First-principles data

PBEsol predicts that La8Se11S (Pm) has a mean atomic volume of 26.8 Å³/atom.
When Fe2As (P4/nmm) is measured, the volume is 13.10 Å³/atom (diffraction). HSE03 predicts that Fe2As (P4/nmm) has a mean atomic volume of 14.6 Å³/atom.
PBEsol predicts that ZrZnGa2 (P4/mmm) (under an applied pressure of 1.5 GPa) has a mean atomic volume of 16.0 Å³/atom.
SevenNet-l3i5 (machine-learned potential) predicts that L12 FePd3 (biaxially strained by +3% in the (110) plane) has a mean atomic volume of 15.3 Å³/atom.
PBEsol gives ScTa2Ga4 (I4/mmm) a mean atomic volume of 16.8 Å³/atom.
rSCAN gives TaAgAl2 (P4/mmm) a mean atomic volume of 16.4 Å³/atom.
PET-OMat-S (machine-learned potential) gives ZrVSb (I4/mmm) a mean atomic volume of 19.5 Å³/atom.
rMS-RPBEl gives Zn2NiCu (P4/mmm) a mean atomic volume of 12.2 Å³/atom.
SevenNet-0+D3(BJ) (machine-learned potential) gives SbS2 (C2/m) a mean atomic volume of 21.9 Å³/atom.
r²SCAN+D3(BJ) predicts that YHBrI (P6_3mc) has a mean atomic volume of 24.4 Å³/atom.
BEEF-vdW predicts that SiGe (P-3m1) (biaxially strained by +1.5% in the (0001) plane) has a mean atomic volume of 22.7 Å³/atom.
LDA gives RbZnP (P6_3/mmc) a mean atomic volume of 24.4 Å³/atom.